Computed values

With r2SCAN+D3(BJ), we obtain for a neutral Mg vacancy (site 1 of 2) in Mg2PtGaO6 (space group R3) (40-atom cell) (remark: doubtful: the average over energy may be far from the value at the Fermi level itself, and can even change the other way) an electronic density of states near the Fermi level (within about 0.4 eV) of 0.479 states/eV per atom.

Calculations on ScZn2Ga2 (space group I4/mmm) with WC yield an electronic density of states near the Fermi level (within about 0.2 eV) of 0.233 states/eV per atom.

Calculations on Sn2TiO4 (space group P42/mbc) with HSE06 hybrid DFT yield a calculated largest E_g near the Fermi energy of 1.916 eV and a calculated energy separation between the highest filled and lowest empty states of 1.916 eV. Experiment gives it a band gap of 1.5 eV (powder, surface photovoltage spectroscopy).

Calculations on the (100) face of Ta8Nb5 (space group P-1) (thickness t = 15.7 Å) with GGA-PBEsol yield an electronic density of states near the Fermi level (within about 0.2 eV) of 1.285 states/eV per atom.

Calculations on a neutral Cd-on-Ga antisite in CdGa2SiO6 (space group P-3m1) (40-atom cell) with GGA-PBEsol (remark: doubtful) yield a total magnetization of the cell of 0.375 μB and a largest atomic spin magnetic moment of 0.186 μB.

With HSE06 hybrid DFT, we obtain for the (010) face of MoPd5 (space group Cmmm) (thickness t = 11.6 Å) a calculated VBM–CBM gap of 0.00 eV.

With GGA-PBEsol, we obtain for a gallium atom occupying a platinum lattice site (10-fold site) in Pt8Al21 (space group I41/a) (site fraction 1/16) an electronic density of states near the Fermi level (within about 0.4 eV) of 0.228 states/eV per atom.

With r2SCAN meta-GGA, we obtain for a platinum atom occupying an iridium lattice site in Ir2Ni8Zn (space group C2/m) (site fraction 1/6) an electronic density of states near the Fermi level (within about 0.4 eV) of 1.471 states/eV per atom.

With HISS, we obtain for the (10-10) face of Y6MnSn2 (space group P-62m) (thickness t = 7.0 Å) (remark: doubtful: it includes the strain energy of another functional's geometry) a surface energy per unit area of 1.12 J/m2.

Calculations on F substituting for N (next to 2 Nb, 1 Ti and 3 W) in TiNbW2N4 (space group Amm2) (1 in 12) with r2SCAN+rVV10 yield a substitution energy of 2.07 eV.

Calculations on the (10-10) face of CaCu2Ge (space group P63/mmc) (thickness t = 10.7 Å) with r2SCAN+SOC yield an E_vac − E_F of 3.24 eV.

Calculations on K2Na2SeTe (space group P4mm) with r2SCAN meta-GGA yield a mean atomic volume of 31.7 Å3/atom.

Calculations on a neutral tellurium vacancy (site 6 of 6) in Cd2HgZn3Te6 (space group Pm) (24-atom host supercell, chemical potentials taken from the elemental phases) with N12 (remark: doubtful: it includes the strain energy of another functional's geometry) yield a formation energy E_f of 1.64 eV.

Calculations on Zr3TaW8 (space group P3m1) with r2SCAN+SOC (remark: doubtful: it includes the strain energy of another functional's geometry) yield a mixing enthalpy with respect to P63/mmc TaW2 and P63/mmc ZrW2 of -5.198 meV/atom.

Calculations on ScAl5N6 (space group P-4m2) with rSCAN yield a calculated largest E_g near the Fermi energy of 3.111 eV and a calculated energy separation between the highest filled and lowest empty states of 3.111 eV.

With r2SCAN meta-GGA, we obtain for Ga substituting for Zn (site 5 of 5) in Mg3Zn5S5Te3 (space group P3m1) (1 in 15) (remark: doubtful: the moment doesn't fit the electron count, so bands are partly filled on this k-mesh) a total magnetization of the cell of 0.875 μB and a largest atomic spin magnetic moment of 0.207 μB.